Simulation summary

With rVV10, we obtain for hexagonal InPd2Te (P-6m2, #187) a volume of 21.7 Å³/atom. Calculations on trigonal Al4As3Ga2N3 (P3m1, #156) with PET-OMat-S (machine-learned potential) yield a volume of 16.6 Å³/atom. Calculations on Mn3CoPt4 (C2/m) with PET-OMat-S (machine-learned potential) (remark: not the ground state) yield a volume of 14.5 Å³/atom. Calculations on Ti2CuAl2 (R3m) (-2% uniaxial strain along [0001]) with PBEsol yield a volume of 15.3 Å³/atom. Calculations on tetragonal Nb7Sn (I4/mmm, #139) ((110) in-plane biaxial strain of +1.2%) with r2SCAN yield a volume of 18.7 Å³/atom. With OFR2, we obtain for tetragonal B4CrMoNb4 (P4/m, #83) a volume of 11.7 Å³/atom. Calculations on orthorhombic Al3Ge3Ir2Rh4 (Pmmm, #47) with HSE06 yield a volume of 13.7 Å³/atom. With PBEsol, we obtain for orthorhombic Br3CdIn (Pnma, #62) a volume of 28.9 Å³/atom. Calculations on tetragonal CdHg3Te4 (I-42m, #121) ((100) in-plane biaxial strain of -1%) with PET-OMAD-S (machine-learned potential) yield a volume of 34.4 Å³/atom. With r2SCAN, we obtain for CsBrF6 (R-3m) a volume of 18.4 Å³/atom. Experimentally, CsBrF6 (R-3) has a volume of 17.48 Å³/atom (diffraction). With PET-OMat-S (machine-learned potential), we obtain for triclinic AsB4Ga2In2P7 (P1, #1) (P1 configuration, 17% heteroatomic pairs) a volume of 17.1 Å³/atom. Calculations on monoclinic Mo5Nb2W5 (P2/c, #13) ((001) in-plane biaxial strain of +0.5%) with PBEsol yield a volume of 15.9 Å³/atom. Calculations on orthorhombic AgSe3Sn2 (Immm, #71) with SevenNet-0 (machine-learned potential) yield a volume of 25.1 Å³/atom. Calculations on monoclinic Br2I4In2Zr (C2/m, #12) with PBEsol yield a volume of 35.8 Å³/atom. With r2SCAN+rVV10+SOC, we obtain for monoclinic CCl3F3Si (C2/m, #12) a volume of 20.1 Å³/atom. As measured, it has a volume of 21.24 Å³/atom (diffraction). With PET-OMat-S (machine-learned potential), we obtain for tetragonal LiNi5P (P4/mmm, #123) (+3% axial strain in the [110] direction) a volume of 11.4 Å³/atom.